DFT results

- KMg4Sb3 in P4/mmm: PBEsol hole mass (harmonic mean over directions) 0.443 m_e, shear modulus (Hill average) 6.54 GPa, Young's modulus (Hill average) 17.95 GPa, elastic constant C11 61.60 GPa, elastic constant C12 9.40 GPa
- CaGa6 intermetallic in #123, in the SrGa6 lattice: HSE06 density of states within about 0.2 eV of the Fermi level 0.276 states/eV per atom
- As4CuSiSnZn in #82: HSE06 calculated band gap 0.00 eV
- Hf2ZrVN2 in Pm, on the lattice of Hf2TiVN2: PBEsol phonon-limited resistivity at 300 K 31.0 μΩ cm
- GeN2Zn in #166, in the ZnSiN2 lattice: DD-RSH-CAM calculated band gap 3.37 eV; vs measured: unstrained GeN2Zn (Pna21): band gap = 3.2 eV (powder, diffuse reflectance at room temperature)
- AlB2P2Sb in P3m1, on the lattice of GaB2P2Sb: PBEsol (remark: without LO-TO splitting) top optical phonon 717 cm-1
- ordered Na0.5Li1.5O in #115: RPA@r2SCAN (remark: doubtful: it includes the strain energy of another functional's geometry) energy of formation -1.79 eV/atom
- NbAu5 intermetallic in #65, [001] axis strained by -2.4%, remaining dimensions unchanged: PBEsol (remark: without LO-TO splitting) top optical phonon 182 cm-1